Calculated properties

Q: What does HSE06+D3(BJ) give for copper cadmium tin oxide (Cu2CdSnO4) in #5?
A: The maximum local spin moment is 0.691 μ_B.

Task: estimate the DFT-PBE result for eta-phase (Nb3Ni2Si).
Answer: maximum local spin moment 0.000 μ_B

Q: What does HLE17 give for barium praseodymium ruthenium oxide (Ba2PrRuO6) in #123 (+1.5% uniaxial strain parallel to [100])?
A: The maximum local spin moment is 2.035 μ_B.
When unstrained Ba2PrRuO6 (P21/c) is measured, the ordered moment is 2.2 μB (powder, for Pr, 7 K, neutron diffraction).

Q: What does PBEsol+SOC give for Nd2InGa in P4/mmm?
A: The maximum local spin moment is 3.143 μ_B and the largest single-atom μ_orb (magnitude) is 1.855 μ_B.

Q: What does PBEsol+U give for barium hafnium manganese oxide (Ba3HfMn2O9) in #164 (sheared by +4.5% between the [0001] and [11-20] axes)?
A: The maximum local spin moment is 2.853 μ_B.

Task: estimate the DFT-HSE06 result for barium tungsten copper oxide (Ba2WCuO6) in #139.
Answer: maximum local spin moment 0.774 μ_B

Q: What does DFT-PBEsol give for potassium chromium oxide (K3CrO8) in #121?
A: The maximum local spin moment is 1.099 μ_B, the E_MAE (easy axis > 0) is 0.002 meV atom⁻¹, the magnetocrystalline anisotropy constant K (K > 0 for an easy axis) is 0.024 MJ/m³ and the orbital moment m_orb of the most strongly magnetic element is -0.029 μ_B.

Task: estimate the HSE12s result for vanadium titanium oxide (V2Ti2O7) in #227.
Answer: maximum local spin moment 1.930 μ_B